| crystal | symmetry | case | functional | remark | result | lab value |
|---|---|---|---|---|---|---|
| HfZrRuPtSb2 | Pmm2, no. 25 | - | Meep, on r2SCAN with the gap of HSE06 | - | wire-grid polarizer extinction ratio at 365 nm 51.7 dB; wire grid polarizer transmission (365 nm) 56 % | - |
| NaCa2Ga2N2H | I4/mmm, no. 139 | - | r2SCAN meta-GGA | - | formation energy -0.7 eV per atom | - |
| argutite (GeO2) | - | temperature: 300 | Boltzmann equation in r2SCAN | - | mean phonon thermal conductivity at room temperature calculated with the r2SCAN functional 46.7 W m⁻¹ K⁻¹; lattice thermal conductivity along the least conductive direction at room temperature (BTE, r2SCAN) 39.01 W m⁻¹ K⁻¹; anisotropy factor κ_lat(max)/κ_lat(min) at room temperature from the BTE with the r2SCAN meta-GGA 1.60; average phonon linewidth-to-frequency ratio at room temperature from the Boltzmann transport equation with r2SCAN 0.86 %; off-diagonal share of the lattice thermal conductivity at room temperature from r2SCAN Boltzmann transport 0.56 % | GeO2 (P42/mnm): thermal conductivity = 52.9 W/(m K) (film, 1100 nm, along c, 300 K, time-domain thermoreflectance) |
| Ca3FeN3 | P63/m | - | r2SCAN meta-GGA | - | G-modulus 49 GPa; modulus of elasticity 124 GPa | - |
| Be2HgP2 | P-3m1 | - | r2SCAN+rVV10 | - | formation energy 0.0 eV per atom | - |
| MgOs2O6 | P42/mnm | temperature: 300, grain: 50 | Boltzmann equation in r2SCAN | without scattering by spins | average lattice thermal conductivity at room temperature from the Boltzmann transport equation with r2SCAN 23.63 W m⁻¹ K⁻¹; lattice thermal conductivity along the least conductive direction at room temperature (BTE, r2SCAN) 23.17 W m⁻¹ K⁻¹; anisotropy factor κ_lat(max)/κ_lat(min) at room temperature from the BTE with the r2SCAN meta-GGA 1.06; r2SCAN orientationally averaged lattice thermal conductivity κ_lat for 50 nm grains at room temperature 8.9 W m⁻¹ K⁻¹ | - |
| Y2VO5 | C2/c, no. 15 | - | r2SCAN+U | - | G-modulus 50 GPa; modulus of elasticity 127 GPa | - |
| BiAsO3 | Cc, no. 9 | - | r2SCAN+D4 | without LO-TO splitting | highest-frequency Γ mode without LO–TO splitting 731 1/cm | - |
| Fe2Ni3Cu | Cmmm, no. 65 | (001) surface plane | r2SCAN meta-GGA | - | surface energy 2.3 J/m^2 | - |
| Si2(CN2)N2 | Cc, no. 9 | - | a learned potential, harmonic, on a structure that the potential relaxed and DFT didn't | - | minimum optical mode frequency at Γ from a machine-learning force field (MLFF, imaginary modes negative) 133 1/cm; ML-potential frequency of the top Gamma-point phonon excluding the LO shift 2264 1/cm; lowest phonon frequency at cell-doubling wavevectors from a machine-learning potential (negative if imaginary) 33 1/cm; largest imaginary phonon frequency from a machine-learning potential (given as negative, 0 if none) 0 1/cm; MLIP maximum phonon frequency 2454 1/cm; first moment of the normalised phonon DOS from a machine-learned potential 663 1/cm | - |
| Ag2CuO4 | I41/a, no. 88 | - | r2SCAN+U | - | calculated bandgap 0.8 eV | - |
| AlCrP2O2N4 | P21/m, no. 11 | temperature: 300, grain: 20 | r2SCAN meta-GGA | - | four-phonon contribution to the total scattering rate of heat-carrying phonons at room temperature (BTE, r2SCAN) 3.8 %; r2SCAN BTE mean free path Λ50 at 50% thermal conductivity accumulation at room temperature 155.9 nm | - |
| Zn3SiO5 | P21 | - | r2SCAN meta-GGA | - | low-frequency dielectric constant 7 | - |
| normal spinel MgGa2O4 | - | (311) surface plane | r2SCAN meta-GGA | may be polar | surface energy 1.7 J/m^2 | - |
| ZrSnS | P4/nmm, no. 129 | gap: HSE06 | an index that was given by hand | with an index that was given by hand | reticle-induced offset in best focus between two pitches 5.3 nm; film thickness required to reach an optical density of 3 at 193 nm 52 nm; image contrast of the mask's dense lines 97.1 %; refractive index n of the film at 193 nm 2.20; optical constant k of the film at 193 nm 2.00 | - |
| Be3SiAs2Te2 | P-4m2, no. 115 | - | an optimally tuned hybrid (PBE-based) | - | SR exact-exchange weight from optimal tuning 36.1 %; spread of the WF selected for tuning 2.99 Å² | - |
| MgCu9Sn2 | P-4m2, no. 115 | - | r2SCAN meta-GGA | - | K0 123 GPa | - |
| BaZr2Ti4O13 | C2/m, no. 12 | - | r2SCANh | - | formation energy -3.3 eV per atom | - |
| WAl | P4/nmm | - | r2SCAN meta-GGA | - | volume per atom 15 Å³/atom | - |
| Na2ZnSnS4 | I-42m, no. 121 | - | DD-r2SCANH with spin-orbit coupling | - | calculated bandgap 3.8 eV | Na2ZnSnS4 (tetragonal, I-4): band gap = 3.1 eV |
| Ti3Mo | Immm, no. 71 | (112) surface plane | r2SCAN meta-GGA | - | surface energy 2.2 J/m^2 | - |
| BeCdZn2P4 | Pc, no. 7 | (10-1) surface plane | r2SCAN meta-GGA | may be polar | surface energy 0.8 J/m^2 | - |
| HfTiNb4O8N4 | P21, no. 4 | (101) surface plane | r2SCAN meta-GGA | - | surface energy 1.4 J/m^2 | - |
| LiAlMo2N4 | P-3m1, no. 164 | - | r2SCAN meta-GGA | - | formation energy -0.9 eV per atom | - |